[DFT-PBEsol] rhombohedral K2CdSnI6 (space group R3, no. 146), +2% biaxial strain in the (0001) plane, other dimensions held: conduction-band effective mass = 0.35 mₑ
[DFT-r2SCAN] hexagonal Lu2CN2O2 (space group P63/mmc, no. 194): formation energy = -2.41 eV/atom
[DFT-HSE06] NaNi2In2 (space group C2/m): formation energy = 0.01 eV/atom
[DFT-r2SCAN] orthorhombic Y3NbO7 (space group Pnma, no. 62): compression modulus = 139 GPa
[vdW-DF3-opt2] α-ditantalum carbide: cell volume per atom = 13.8 Å3/atom [measured: volume 13.77 Å³/atom (293 K, diffraction)]
[DFT-PBEsol] rhombohedral Al4BNP4 (space group R3m, no. 160) (remark: doubtful): conduction-band effective mass = 0.23 mₑ
[PET-OMat-S (machine-learned potential)] trigonal BeCd5S2Te4 (space group P3m1, no. 156): formation energy = -0.47 eV/atom
[DFT (LDA)] YNi4Ga2Al (space group R-3m): calculated electronic band gap = 0.00 eV
[DFT-r2SCAN] orthorhombic WCo5 (space group Cmmm, no. 65): theoretical density = 11.73 g/cc, nearest-neighbor distance averaged over all atoms = 2.464 Å, a = 3.522 Å, unit-cell parameter b = 10.84 Å, c = 3.548 Å, mean distance between the tungsten site and the 12 closest atoms = 2.544 Å
[WC] trigonal In4Al2N3Sb3 (space group P3m1, no. 156), on the lattice of In4Al2N3As3: DOS near E_F (about ±0.4 eV) = 0.240 states/eV per atom
[RS-DDH] tetragonal SrPbMo2O8 (space group I-4, no. 82), -1.6% uniaxial strain along [001]: calculated minimum direct energy gap = 5.268 eV
[optPBE-vdW] monoclinic MgSn3PbSe5 (space group Cm, no. 8), -0.5% uniaxial strain along [001]: calculated electronic band gap = 0.29 eV